- NaIrS2 in P-3m1, #164: DFT-r2SCAN lattice thermal conductivity at room temperature, averaged over x, y and z 16.59 W/(m·K), lattice thermal conductivity perpendicular to the c axis at room temperature 23.52 W/(m·K), phonon thermal conductivity along the c-axis at room temperature 2.729 W/(m·K), mean κ_lat of the monoisotopic crystal at room temperature 16.71 W/(m·K)
- In4Sb3P in P-43m, #215: PET-OMAD-S (machine-learned potential) lattice thermal conductivity at room temperature, averaged over x, y and z 7.818 W/(m·K), mean κ_lat of the monoisotopic crystal at room temperature 7.840 W/(m·K)
- MgZn2O3 in I-4m2, #119, at 2 GPa: DFT-r2SCAN lattice thermal conductivity at room temperature, averaged over x, y and z 33.34 W/(m·K), lattice thermal conductivity perpendicular to the c axis at room temperature 36.99 W/(m·K), mean κ_lat of the monoisotopic crystal at room temperature 36.21 W/(m·K)
- rutile MgF2 in P42/mnm: PET-MAD-S 1.6 (machine-learned potential) lattice thermal conductivity at room temperature, averaged over x, y and z 22.09 W/(m·K), lattice thermal conductivity perpendicular to the c axis at room temperature 18.26 W/(m·K), phonon thermal conductivity along the c-axis at room temperature 29.75 W/(m·K), mean κ_lat of the monoisotopic crystal at room temperature 22.45 W/(m·K); vs observed: thermal conductivity 0.151 W/(cm K) (293 K), thermal conductivity 21 W/(m K) (single crystal, in the basal plane), thermal conductivity 21 W/(m K) (rutile, single crystal, along c, 300 K)
- HgTe in P3221, #154: PET-OMat-S+D3(BJ) (machine-learned potential) (remark: doubtful) lattice thermal conductivity at room temperature, averaged over x, y and z 0.514 W/(m·K), lattice thermal conductivity perpendicular to the c axis at room temperature 0.485 W/(m·K), phonon thermal conductivity along the c-axis at room temperature 0.573 W/(m·K), mean κ_lat of the monoisotopic crystal at room temperature 0.515 W/(m·K); vs observed: HgTe (F-43m): thermal conductivity 2.5 W/(m K) (300 K); HgTe (sphalerite, F-43m): thermal conductivity 2 W/(m K) (300 K)
- Ga2Te5 in I4/m, #87, (001) in-plane biaxial strain of -1.2%: PET-MAD-S 1.6 (machine-learned potential) lattice thermal conductivity at room temperature, averaged over x, y and z 2.954 W/(m·K), lattice thermal conductivity perpendicular to the c axis at room temperature 2.519 W/(m·K), phonon thermal conductivity along the c-axis at room temperature 3.825 W/(m·K), mean κ_lat of the monoisotopic crystal at room temperature 3.014 W/(m·K)
- sinoite (Si2N2O), (100) in-plane biaxial strain of +0.8%: PET-MAD-S 1.6 (machine-learned potential) lattice thermal conductivity at room temperature, averaged over x, y and z 76.09 W/(m·K), mean κ_lat of the monoisotopic crystal at room temperature 77.36 W/(m·K)
- Mg3ZnO4 in P-6m2, #187, +1% [11-20] uniaxial strain: PET-OMAD-S (machine-learned potential) lattice thermal conductivity at room temperature, averaged over x, y and z 24.97 W/(m·K), lattice thermal conductivity perpendicular to the c axis at room temperature 20.89 W/(m·K), phonon thermal conductivity along the c-axis at room temperature 33.14 W/(m·K), mean κ_lat of the monoisotopic crystal at room temperature 25.95 W/(m·K)
- HfGeO4 in Pmn21: DFT-r2SCAN (remark: doubtful: two programs disagree under PBEsol) lattice thermal conductivity at room temperature, averaged over x, y and z 12.25 W/(m·K), mean κ_lat of the monoisotopic crystal at room temperature 12.37 W/(m·K)
- InGa2AlP4 in P3m1, #156: PET-MAD-S 1.6 (machine-learned potential) lattice thermal conductivity at room temperature, averaged over x, y and z 39.16 W/(m·K), lattice thermal conductivity perpendicular to the c axis at room temperature 45.03 W/(m·K), phonon thermal conductivity along the c-axis at room temperature 27.43 W/(m·K), mean κ_lat of the monoisotopic crystal at room temperature 40.07 W/(m·K)
- GaAl5N6 in P3m1: PET-OMat-S+D3(BJ) (machine-learned potential) lattice thermal conductivity at room temperature, averaged over x, y and z 133.3 W/(m·K), lattice thermal conductivity perpendicular to the c axis at room temperature 164.3 W/(m·K), phonon thermal conductivity along the c-axis at room temperature 71.38 W/(m·K), mean κ_lat of the monoisotopic crystal at room temperature 137.8 W/(m·K)
- Ga3Al2N5 in Imm2: PET-OMat-S (machine-learned potential) lattice thermal conductivity at room temperature, averaged over x, y and z 80.12 W/(m·K), mean κ_lat of the monoisotopic crystal at room temperature 85.90 W/(m·K); vs observed: Al0.4Ga0.6N (alloy, P63mc): thermal conductivity 25 W/(m K) (300 K, 0.7 um thick HVPE film on sapphire, 3-omega)